First-principles data

Formula & Space group & System & Method & Remark & Result & measured \\
\hline
Sc3CSn & Pm-3m & - & r²SCAN & - & mean atomic volume 18.6 Å^3/atom & - \\
Nb$_{4}$SeTe & Imma, No. 74 & - & r2SCAN+D3(BJ) & - & D$_{calc}$ 7.822 g/cm^3; average nearest-neighbour interatomic distance 2.740 Å; unit-cell edge length a 4.820 Å; cell parameter along the b axis 4.847 Å; lattice constant c 21.02 Å; average distance from Se to its 5 nearest neighbors 2.683 Å & - \\
Al2TeSe & R3m & - & rev-vdW-DF2 & - & wavenumber of the lowest-lying optical phonon at the Brillouin zone centre (negative if imaginary) 55.02 cm-1 & - \\
AlCa$_{3}$Ga$_{2}$NbO$_{14}$Si$_{2}$ & C2, No. 5 & - & HSE & - & calculated VBM–CBM gap 5.42 eV & - \\
stannite-type Cu$_{2}$GeHgS$_{4}$ & - & (110) plane strained biaxially by -0.5% & GAM & - & mean atomic volume 21.3 Å^3/atom & unstrained Cu2GeHgS4 (I-42m): volume 19.84 Å³/atom (diffraction) \\
AgY$_{2}$Zr$_{2}$ & I4/mmm, No. 139 & - & SevenNet-0 (machine-learned potential) & doubtful: it relaxed to a cell whose proportions differ from the given one's by over 8% & mean atomic volume 25.8 Å^3/atom & - \\
RbBiOTe & R3m & - & MACE-MPA-0 (machine-learned potential) & - & wavenumber of the lowest-lying optical phonon at the Brillouin zone centre (negative if imaginary) 21.22 cm-1 & - \\
SrTa2S5O & Cm & +2% uniaxial strain along [001] & SevenNet-l3i5 (machine-learned potential) & - & strain energy 0.902 meV/atom; uniaxial stress (+ tensile, − compressive) 0.637 GPa & - \\
Ti4RhPd & P4/mmm & - & SCAN & doubtful: it includes the strain energy of another functional's geometry & E$_{form}$ -0.62 eV/atom & - \\
gamma-GaSe & R3m, No. 160 & - & SCAN+rVV10 & - & mean atomic volume 24.4 Å^3/atom & GaSe (P63/mmc): volume 24.24 Å³/atom (diffraction) \\
BrCdCl$_{2}$Rb & P4/mmm, No. 123 & - & GGA-PBEsol & - & mean atomic volume 29.2 Å^3/atom & - \\
Rb4HFBr2 & P2/m & - & SevenNet-0 (machine-learned potential) & - & mean atomic volume 34.5 Å^3/atom & - \\
GaNbO$_{4}$ & I$\bar{4}$, No. 82 & uniaxially strained by +1% along [110] & HSE & - & mean atomic volume 24.8 Å^3/atom & unstrained GaNbO4 (C2): volume 12.59 Å³/atom (diffraction) \\
AgAl$_{4}$Ni & P4/mmm, No. 123 & - & OFR2 & - & average DOS within approximately ±0.2 eV of the Fermi level 0.362 states/eV per atom & - \\
In2AlGaS4 & P1 & on the lattice of In2AlGaSe4 & r²SCAN & without LO-TO splitting & maximum zone-center phonon frequency (no LO-TO splitting) 443 cm-1 & - \\
LiTa$_{2}$ & P2$_{1}$/m, No. 11 & under 20 GPa & CHGNet 0.3.0 (machine-learned potential) & without LO-TO splitting & maximum zone-center phonon frequency (no LO-TO splitting) 427 cm-1 & - \\
HfK$_{2}$Se$_{4}$Sn & P2/m, No. 10 & - & HSE & - & calculated smallest direct gap 0.792 eV & - \\
N$_{6}$NbTa$_{5}$ & P$\bar{6}$, No. 174 & - & GGA-PBEsol & - & calculated VBM–CBM gap 0.00 eV & - \\
Ag$_{2}$CdSe$_{2}$SnTe$_{2}$ & Fmm2, No. 42 & - & PET-OMAD-S (machine-learned potential) & - & E$_{form}$ -0.20 eV/atom & - \\
ScZrBi & P4/nmm & - & N12 & - & mean atomic volume 23.7 Å^3/atom & - \\
KS$_{3}$Sn & P$\bar{1}$, No. 2 & - & r²SCAN & - & mean atomic volume 28.0 Å^3/atom & - \\
CaYIr2Ga & Imm2 & +3% shear strain between [001] and [100] & r²SCAN & without LO-TO splitting & maximum zone-center phonon frequency (no LO-TO splitting) 232 cm-1 & - \\
AlO$_{4}$ScZn & R3m, No. 160 & - & PET-OMat-S (machine-learned potential) & - & elastic stiffness coefficient c$_{44}$ 60.51 GPa; Poisson's ratio (Voigt–Reuss–Hill average) 0.323; longitudinal wave velocity of the polycrystalline aggregate 7.816 km s⁻¹; S-wave velocity of the polycrystalline material 3.995 km s⁻¹; elastic Debye temperature θ$_{D}$ 596.7 K & - \\
Al$_{4}$RuTi & Cmmm, No. 65 & - & r²SCAN & - & average DOS within approximately ±0.2 eV of the Fermi level 0.356 states/eV per atom & - \\